Calculated properties

* AsAu2GaSe4 [I-4]: hybrid DFT (HSE06) theoretical lowest direct band-gap energy E_dir 1.365 eV
* Al5InP2As4 [P3m1]: hybrid DFT (HSE06) theoretical lowest direct band-gap energy E_dir 2.051 eV, 50th-percentile optical transition energy 5.150 eV
* MgNa2Se4Sn [I-4], using the MgAg2SnSe4 cell parameters: MN15 theoretical lowest direct band-gap energy E_dir 4.205 eV
* SSn [P21/m], (010) plane strained biaxially by +1.5%: hybrid DFT (HSE06) theoretical lowest direct band-gap energy E_dir 1.444 eV, E(ε) − E(0) 1.193 meV/atom, avg. in-plane stress (+ = tension) 0.520 GPa; vs experimental value: unstrained SSn (orthorhombic puckered-layer (Pmcn), Pnma): smallest direct gap = 1.28 eV (300 K, polarized reflection/transmission)
* BaLiTe3Y [P21/m], using the BaYLiSe3 cell parameters: AM05 theoretical lowest direct band-gap energy E_dir 0.436 eV
* S4Se2TiZr2 [P3m1]: r2SCAN+D3(BJ) theoretical lowest direct band-gap energy E_dir 0.292 eV
* ordered Hg0.6Zn0.4S [I-4m2]: DFT-LDA theoretical lowest direct band-gap energy E_dir 0.356 eV
* GeO4Pb2 [Pmc21]: HSEsol theoretical lowest direct band-gap energy E_dir 1.013 eV
* CsKSeTe [P3m1]: DFT (PBEsol) theoretical lowest direct band-gap energy E_dir 0.911 eV
* AsCd2Cs4Mg2Sb3 [Fmm2]: DFT (PBEsol) theoretical lowest direct band-gap energy E_dir 0.344 eV
* HfTe2I2 [P-1]: HSE06+D3 theoretical lowest direct band-gap energy E_dir 1.619 eV
* MoSe2 [P-6m2], 1 GPa: DD-PBE0 theoretical lowest direct band-gap energy E_dir 1.895 eV; vs experimental value: MoSe2 (P63/mmc) at ambient pressure: smallest direct gap = 1.54 eV (spectroscopic ellipsometry)
* GeS7Se3Sn4 [P3m1], using the ZrSn4S7Se3 cell parameters: evGW0@PBEsol theoretical lowest direct band-gap energy E_dir 1.346 eV
* AuClS2 [C2221], -0.5% uniaxial strain parallel to [100]: HSE06+D3 theoretical lowest direct band-gap energy E_dir 1.900 eV, 50th-percentile optical transition energy 3.239 eV, E(ε) − E(0) 0.225 meV/atom, uniaxial stress (tension positive) -0.532 GPa
* Li3ClI2 [Imm2]: SCAN+rVV10 theoretical lowest direct band-gap energy E_dir 4.737 eV
* AlKTe2 [I4/mcm]: DD-r2SCANH theoretical lowest direct band-gap energy E_dir 3.053 eV